First-principles data

hexagonal Y₁₀Ga₃Bi₃ (P6̄2m), substitutional Zr impurity at the Y site (next to 3 Bi, 2 Ga and 10 Y), site fraction 1/20 by r²SCAN+SOC => mean density of states in a window of roughly ±0.4 eV centred on EF 0.632 states/eV per atom
tetragonal RbSrSb (100) surface (P4/nmm), 8.4 Å thin film by vdW-DF2 => surface formation energy 0.48 J m⁻²
ScHf5N6 (C2/m), neutral Hf vacancy (site 3 of 3), 36-atom cell, from the pure elements by GGA-PBEsol (remark: doubtful) => E_form 2.47 eV
ZnTe (P6422), Cd substituting for Zn, 1 in 12 by WC => theoretical largest gap near EF 0.285 eV, theoretical E_LUMO − E_HOMO 0.285 eV [measured: undoped ZnTe (F-43m): band gap 2.39 eV (2 K)]
tetragonal Nb₂IrPd (110) surface (P4/mmm), 7.9 Å thin film by HSE06 hybrid DFT (remark: doubtful: it includes the strain energy of another functional's geometry) => surface formation energy 2.43 J m⁻²
CaZn₂GaAl, (100) surface slab, film thickness ca. 10 Å, Miller indices {100} in the underlying tetragonal lattice, Sn substitution at the outermost Al positions by DFT-LDA => E_vac − EF 3.89 eV
rhombohedral ordered HfGa₀.₅Al₁.₅ (R3̄m), substitutional Sc impurity at the Hf site, site fraction 1/8 by GGA-PBEsol => mean density of states in a window of roughly ±0.4 eV centred on EF 0.367 states/eV per atom
TaMoO4 (Cmmm), (100) surface, 3.5 Å film by HISS (remark: doubtful: the k-mesh, or the interpolation on it, may be too coarse) => mean density of states in a window of roughly ±0.2 eV centred on EF 0.049 states/eV per atom
tetragonal Rb₃MgH₅ (I4/mcm), substitutional Ga impurity at the Mg site, site fraction 1/4 by HSE06 hybrid DFT => theoretical largest gap near EF 3.906 eV, theoretical E_LUMO − E_HOMO 0.000 eV
tetragonal YSc₄ (110) surface (I4/mmm), 4.7 Å thin film by r2SCAN meta-GGA => E_vac − EF 2.70 eV
Y5Ir4In (P4/mmm), (110) surface, 7.1 Å film by r²SCAN+SOC (remark: doubtful: it includes the strain energy of another functional's geometry) => surface formation energy 1.32 J m⁻²
SnPtO4 (Cmmm), (100) surface, 6.5 Å film by DFT-LDA => valence band maximum below the vacuum level 6.70 eV
hexagonal MgPbSSe (112̄0) surface (P6̄m2), 3.9 Å thin film by GGA-PBEsol => CBM depth below vacuum 3.38 eV
monoclinic Hf₂Zr₂N₃ (110) surface (C2/m), 9.2 Å thin film by GGA-PBEsol => surface formation energy 2.57 J m⁻²
tetragonal Nb₂Co₅Ir (I4/mmm) by PET-OMat-S (machine-learned potential) => B0 222 GPa
tetragonal BaAu₂InBi (100) surface (I4̄m2), 4.7 Å thin film by GGA-PBEsol => E_vac − EF 3.54 eV